According to PBEsol, a sheet of AsCl3 (remark: without LO-TO splitting) has a highest zone-center phonon frequency of 330 cm-1.
At the PET-OMAD-S (machine-learned potential) level, a free-standing 2D crystal of molybdenum ditelluride (MoTe2) (remark: without LO-TO splitting) shows a highest zone-center phonon frequency of 293 cm-1.
At the SevenNet-l3i5+D3(BJ) (machine-learned potential) level, rhombohedral LaLiH2F2 (R3m) (remark: without LO-TO splitting) shows a highest zone-center phonon frequency of 1295 cm-1.
According to PET-OMat-S+D3(BJ) (machine-learned potential), monoclinic Hg4SSeTe2 (Pm) (remark: without LO-TO splitting) has a highest zone-center phonon frequency of 242 cm-1.
According to PBEsol, monoclinic Sb2Ga2P3As (Pm) (remark: without LO-TO splitting) has a highest zone-center phonon frequency of 361 cm-1.
At the EAM (force field) level, tetragonal Fe2Ni3Ag3 (P4mm) (remark: doubtful: it relaxed to a cell whose proportions differ from the given one's by over 8%; without LO-TO splitting) shows a highest zone-center phonon frequency of 254 cm-1.
At the PBEsol level, W3MoO12 (Pmm2) (remark: without LO-TO splitting) shows a highest zone-center phonon frequency of 1027 cm-1.
According to rigid-ion Morse (force field), rutile SnO2 (P42/mnm) (-2% uniaxial strain along [001]) (remark: without LO-TO splitting) has a highest zone-center phonon frequency of 862 cm-1. Experiment gives unstrained SnO2 (rutile, P42/mnm) a highest zone-centre phonon of 779.5 cm⁻¹ (powder, 80 K, Raman spectroscopy).
According to PBE, elpasolite Cs2NaYBr6 (Fm-3m) (remark: without LO-TO splitting) has a highest zone-center phonon frequency of 197 cm-1.
At the PBE level, tetragonal ScInN2 (P4/mmm) (+0.75% uniaxial strain along [001]) (remark: without LO-TO splitting) shows a highest zone-center phonon frequency of 479 cm-1.
At the PBEsol level, Ga2AlP3 (I-4m2) (+0.75% biaxial strain in the (001) plane) (remark: without LO-TO splitting) shows a highest zone-center phonon frequency of 439 cm-1.
According to LDA, KNbO3 (P4mm) (+1.5% biaxial strain in the (001) plane) (remark: without LO-TO splitting) has a highest zone-center phonon frequency of 535 cm-1. In the lab, unstrained KNbO3 (orthorhombic perovskite, Amm2) shows a highest zone-centre phonon of 602 cm⁻¹ (ceramic, 300 K, Raman scattering).